DFT results

crystal, space group, system, theory, remark, result, observed
calcite-type GaBO₃, -, -, PBE, -, volume 9.0 Å³ per atom, "volume 8.53 Å³/atom (100 K, diffraction)"
matlockite-type BaFCl, P4/nmm, -, PBEsol, -, bulk modulus 48 GPa, "bulk modulus 44 GPa (single crystal, 298 K, ultrasonic pulse echo and Brillouin scattering)"
wurtzite ZnS, -, -3% [0001] uniaxial strain, PBEsol, without LO-TO splitting, top optical phonon 352 cm⁻¹, "unstrained ZnS (F-43m): highest zone-centre phonon 277.5 cm⁻¹ (16 K, Raman scattering)"
α-quartz SiO₂, -, -, PBEsol, -, lowest optical phonon at the zone centre (negative if imaginary) 121.6 cm⁻¹; mean lattice thermal conductivity at 300 K 5.071 W/(m K); lattice thermal conductivity across the c axis at 300 K 4.044 W/(m K); lattice thermal conductivity along the c axis at 300 K 7.126 W/(m K); mean lattice thermal conductivity at 300 K with a single isotope of each element 5.082 W/(m K), "thermal conductivity 7.6 W/(m K) (low-quartz, 298 K, average over crystal directions), thermal conductivity 6.2 W/(m K) (α-quartz, single crystal, in the basal plane, 293 K), thermal conductivity 10.4 W/(m K) (single crystal, along c, 300 K, TPRC recommended value from compiled measurements)"
ordered Na₁.₇₅Li₀.₂₅O, P-43m, -, PBEsol, -, calculated band gap 2.15 eV, -
cobalt nickel germanide CoNiGe₂, P4/mmm, -, r²SCAN, -, energy of formation 0.09 eV per atom, -
intermetallic ScPd₂Ga, Fm-3m, -, rev-vdW-DF2, -, volume 16.1 Å³ per atom, volume 15.97 Å³/atom (diffraction)
K₄IF₃, Pm-3m, -, PBEsol, -, bulk modulus 19 GPa, -
InGaN2, P-4m2, -, PBEsol, -, density 6.627 g/cm³; mean distance to the nearest neighbour 2.014 Å; lattice constant a 3.337 Å; lattice constant c 4.784 Å; mean distance from the N site to its 4 nearest neighbours 2.056 Å, -
zinc-blende BP, -, -, PBEsol, -, volume 11.6 Å³ per atom, volume 11.68 Å³/atom (diffraction)
rock-salt BaTe, Fm-3m, "+2% biaxial strain in the (110) plane, other dimensions held", PBE+D3(BJ), -, "hole mass (harmonic mean over directions) 0.289 m_e; energy relative to the unstrained cell 7.996 meV/atom; mean in-plane stress, positive in tension 1.435 GPa", -
AlB₂N₂P, P3m1, "biaxial ε_∥ = +1.5%, (0001) plane", r²SCAN, -, lattice constant a 3.032 Å; lattice constant c 7.392 Å; density 3.035 g/cm³; mean distance to the nearest neighbour 1.659 Å; shortest distance from N to its first shell of neighbours 1.518 Å; longest distance from N to its first shell of neighbours 1.572 Å, -